Simulation summary

crystal & symmetry & system & method & remark & highest phonon wavenumber at q = 0 (without LO–TO splitting) [cm⁻¹] & measured \\
\hline
kesterite Cu$_2$ZnSnS$_4$ & - & +3% strain applied along the [001] axis & hybrid DFT (HSE06) & without LO-TO splitting & 352 & unstrained Cu2ZnSnS4 (I-4): highest zone-centre phonon = 352 cm⁻¹ (single crystal, polarised Raman scattering) \\
Ba$_2$Sn$_3$O$_8$ & C2/m, monoclinic & - & HISS & without LO-TO splitting & 662 & - \\
ZrNi$_5$ & Cmmm, orthorhombic & -0.8% strain applied along the [010] axis & EAM (force field) & without LO-TO splitting & 315 & - \\
Ta$_2$Nb$_7$ & C2/m, monoclinic & +2% (100) biaxial strain, out-of-plane dimension fixed & DFT (PBEsol) & without LO-TO splitting & 184 & - \\
InAl4As4Sb & I-4m2 & on the lattice of GaAl4As4Sb & DFT (r2SCAN) & without LO-TO splitting & 389 & - \\
gamma-TiAl & P4/mmm & - & PET-OMAD-S (machine-learned potential) & without LO-TO splitting & 304 & - \\
PbAg2Se2 & P-3m1 & - & PET-OMAD-S (machine-learned potential) & without LO-TO splitting & 168 & - \\
Sr4SeS5 & Cm & - & DFT (r2SCAN) & without LO-TO splitting & 415 & - \\
wurtzite CdS & - & shear strain of +2.25% between the [0001] and [1$\bar{1}$00] directions & Stillinger-Weber (force field) & without LO-TO splitting & 385 & CdS (F-43m): highest zone-centre phonon = 246 cm⁻¹ (film, 4.1 nm, 100 K, in situ resonant Raman) \\
Ca8N2P2TeSe & Amm2 & - & MACE-MPA-0 (machine-learned potential) & without LO-TO splitting & 455 & - \\
KRhS$_2$ & P$\bar{3}$m1, trigonal & - & DFT (PBEsol) & without LO-TO splitting & 325 & - \\
PbCd$_2$Se$_3$ & Imm2, orthorhombic & - & DFT (PBEsol) & without LO-TO splitting & 180 & - \\
ordered InP$_{0.6}$As$_{0.2}$Sb$_{0.2}$ & Cm, monoclinic & +2.25% (001) biaxial strain, out-of-plane dimension fixed & DFT (r2SCAN) & without LO-TO splitting & 306 & - \\
LuScIn$_2$N$_4$ & Cmmm, orthorhombic & - & DFT (r2SCAN) & without LO-TO splitting & 601 & - \\
HfRuNiAl & F$\bar{4}$3m, cubic & - & hybrid DFT (HSE06) & without LO-TO splitting & 280 & - \\
CO$_2$ & P4$_2$/mnm, tetragonal & - & DFT (LDA) & without LO-TO splitting & 2389 & CO2 (alpha-CO2 (cubic), Pa-3): highest zone-centre phonon = 2344 cm⁻¹ (film, 65 K, infrared transmission spectroscopy) \\
TiVMo$_2$O$_6$ & R3, rhombohedral & +3.6% (0001) biaxial strain, out-of-plane dimension fixed & DFT (PBEsol) & doubtful: it relaxed to a cell whose proportions differ from the given one's by over 8%; without LO-TO splitting & 549 & - \\
NaH$_2$N & P$\bar{4}$2$_1$m, tetragonal & -1.5% (001) biaxial strain, out-of-plane dimension fixed & PET-OMat-S+D3(BJ) (machine-learned potential) & without LO-TO splitting & 3301 & unstrained NaH2N (Fddd): highest zone-centre phonon = 3261 cm⁻¹ (powder, 295 K, Raman spectroscopy) \\
AgAl$_3$ & Pmmm, orthorhombic & cell parameters taken from NiAl$_3$ & DFT (PBEsol) & without LO-TO splitting & 416 & - \\
ZrSn2S2Se4 & C2/m & at 2 GPa & rVV10 & without LO-TO splitting & 287 & - \\
HfZrTiSe$_6$ & P3m1, trigonal & - & r2SCAN+D3(BJ) & without LO-TO splitting & 281 & - \\
CaLaPdZn2 & Imm2 & -1.2% biaxial strain in the (100) plane & SevenNet-l3i5 (machine-learned potential) & without LO-TO splitting & 227 & - \\
Ta5In3 & Cmmm & - & PET-OMat-S (machine-learned potential) & without LO-TO splitting & 185 & - \\
TaNbWCu$_3$ & Pm, monoclinic & - & PET-OMat-S (machine-learned potential) & without LO-TO splitting & 236 & - \\
CsKSe & C2/m, monoclinic & cell parameters taken from CsTlSe & DFT (r2SCAN) & without LO-TO splitting & 171 & - \\
Ra2SrHf2O7 & I4/mmm & on the lattice of Ba2SrHf2O7 & DFT (r2SCAN) & without LO-TO splitting & 794 & - \\
ordered CsSr$_{0.5}$Ca$_{0.5}$Br$_3$ & Fm$\bar{3}$m, cubic & - & MACE-MPA-0 (machine-learned potential) & without LO-TO splitting & 192 & - \\
TiPt$_6$Si$_4$ & P$\bar{6}$m2, hexagonal & - & DFT (r2SCAN) & without LO-TO splitting & 472 & - \\
Ba$_4$AsTe$_2$I & I4/mmm, tetragonal & cell parameters taken from Ba$_4$SbTe$_2$I & DFT (r2SCAN) & without LO-TO splitting & 148 & - \\
IrCo$_7$ & Fm$\bar{3}$m, cubic & cell parameters taken from IrRh$_7$ & HISS & doubtful: the run may have ended in a false, metastable or unconverged electronic or spin state; without LO-TO splitting & 274 & - \\
ZrTe2 & R-3m & at 3 GPa & DFT (LDA) & without LO-TO splitting & 232 & - \\
La$_4$SnSe$_3$ & I4/mmm, tetragonal & ε = +1.6% along [100], all other strain components zero & DFT (r2SCAN) & without LO-TO splitting & 172 & - \\